* HfSSe in P3m1, +1% biaxial strain parallel to (0001): PBE0@PBE calculated band gap 2.2 eV
* TiWSi₄ in Amm2, uniaxial strain ε = +1% along [100]: vdW-DF-C09 density of states within about 0.2 eV of the Fermi level 0.512 states/eV per atom
* GeSi5 in Imm2, +3% uniaxial strain along [001], other dimensions held: GFN1-xTB (tight binding) calculated band gap 0.4 eV
* γ-InSe in R3m, uniaxial strain ε = +1.6% along [11-20]: PBE+D3(BJ) lattice constant a 4.040 Å, lattice constant c 24.79 Å, density 5.457 g/cm³, mean distance to the nearest neighbour 2.661 Å, shortest distance from In to its first shell of neighbours 2.660 Å, longest distance from In to its first shell of neighbours 2.795 Å [experiment: unstrained InSe (rhombohedral, R3m): density = 5.59 g/cm³; unstrained InSe (γ-3R, R3m): a = 4, c = 24.946 Å (single crystal)]
* Al₂NP in P3m1: GGA-PBE lattice constant a 3.505 Å, lattice constant c 11.50 Å, density 2.686 g/cm³, mean distance to the nearest neighbour 2.056 Å, shortest distance from N to its first shell of neighbours 1.884 Å, longest distance from N to its first shell of neighbours 2.078 Å
* RbAu4In2 in I4/mcm, +0.8% uniaxial strain along [001]: r²SCAN mean transverse strain -0.396 %
* α-Si₃N₄ in P31c, +0.75% biaxial strain parallel to (0001): GFN1-xTB (tight binding) energy relative to the unstrained cell 1.389 meV/atom, mean in-plane stress, positive in tension 2.616 GPa
* La₃AlO₆ in Cm: MACE-MPA-0 (machine-learned potential) shear modulus (Hill average) 52.53 GPa, Young's modulus (Hill average) 133.4 GPa, Poisson's ratio (Hill average) 0.270, longitudinal speed of sound in a polycrystal 5.260 km/s, transverse speed of sound in a polycrystal 2.952 km/s, elastic Debye temperature 397.8 K
* HfVN₂ in P-6m2: GGA-PBEsol energy of formation -1.4 eV per atom
* TlAgNiF₄ in I4mm: GGA-PBE (remark: doubtful) mean electron mass 1.56 electron masses
* Nb₂WCrN₄ in Fmm2: LAK net moment 0.2 μB per atom
* MgSnSeTe in P4/mmm: optB86b-vdW calculated band gap 0.0 eV
* La4N3F3 in P2/m, -4.5% biaxial strain in the (001) plane: r²SCAN mean electron mass 0.68 electron masses
* Sb₂O₃ in P-3m1: GGA-PBEsol calculated smallest direct gap 0.724 eV [experiment: Sb2O3 (Pccn): optical gap = 3.32 eV (taking the transition as direct, at an unstated temperature, by diffuse reflectance, on a powder)]
* MgCdZn₂O₄ in P3m1: GGA-PBE (remark: without LO-TO splitting) top optical phonon 566 cm⁻¹
* ZrTe₂ in P-3m1, +2% biaxial strain parallel to (0001): PBE+D3(BJ) density of states within about 0.2 eV of the Fermi level 0.310 states/eV per atom, mean Fermi velocity 4.784 10⁵ m/s, energy relative to the unstrained cell 5.852 meV/atom, mean in-plane stress, positive in tension 1.605 GPa
* InGaPSb in Pmm2, -1.2% biaxial strain parallel to (100): MS2 calculated band gap 0.0 eV
* Pd₂Cu₂InSnBi₂ in P3m1, strained +3.38% in shear between [1-100] and [0001]: r²SCAN mean distance to the nearest neighbour 2.670 Å, shortest distance from Bi to its first shell of neighbours 2.725 Å, longest distance from Bi to its first shell of neighbours 2.864 Å
* InGa3P4 in P-4m2, on the lattice of InGa3As4: GGA-PBEsol bulk modulus 45 GPa
* BaPbZr₂O₆ in Pmm2, (100) plane strained biaxially by +3%, remaining dimensions unchanged: GGA-PBEsol mean distance to the nearest neighbour 2.183 Å, shortest distance from O to its first shell of neighbours 1.988 Å, longest distance from O to its first shell of neighbours 2.339 Å
* PbB₂CGe in Ima2: GGA-PBEsol lattice constant a 8.712 Å, lattice constant b 6.452 Å, lattice constant c 5.591 Å, density 6.625 g/cm³, mean distance to the nearest neighbour 1.896 Å, shortest distance from Ge to its first shell of neighbours 1.983 Å
* Zr₂VSe₆, atomically thin sheet: LDA work function 5.6 eV
* BiSb₃Te₆ in Cm, +1.2% biaxial strain parallel to (100): PBE+D3(BJ) lattice constant a 19.86 Å, lattice constant b 4.352 Å, lattice constant c 7.546 Å, density 6.876 g/cm³, mean distance to the nearest neighbour 3.047 Å, shortest distance from Bi to its first shell of neighbours 3.080 Å
* InAlSe₃ in R-3c: rSCAN (remark: doubtful: it includes the strain energy of another functional's geometry) energy of formation -0.7 eV per atom
* Li2BaSrBr6 in P4/mmm: PBE0@PBE calculated band gap 5.2 eV
* simple cubic As: LDA density of states within about 0.2 eV of the Fermi level 0.411 states/eV per atom, mean Fermi velocity 16.14 10⁵ m/s
* Pb₂SnTiO₆ in R3m: PBEsol+U mean electron mass 0.38 electron masses
* La₂TiGaO₆ in P4/mmm: LDA density of states within about 0.2 eV of the Fermi level 0.414 states/eV per atom
* Mo₂V₂S₇Se in P3m1: PBE+D3(BJ) volume 17 Å³ per atom
* YScGa₂O₆ in R3: LDA (remark: doubtful) hole mass (harmonic mean over directions) 2.172 m_e
* BiNbC2 in R3m: LDA hole mass (harmonic mean over directions) 0.628 m_e
* hcp Co in P63/mmc, -1% uniaxial strain along [0001]: LDA net moment 1.5 μB per atom [experiment: unstrained Co (P63/mmc): saturation moment per atom = 1.71 μB]